We ran PBE on intermetallic WIr2Ag (space group P4/mmm) and found that its cell volume per atom is 15.7 Å³ per atom. When BaSi2 (space group R-3m) is calculated with PBEsol, the cell volume per atom is 26.5 Å³ per atom. In the lab, BaSi2 (P-3m1) shows a volume of 25.20 Å³/atom (diffraction).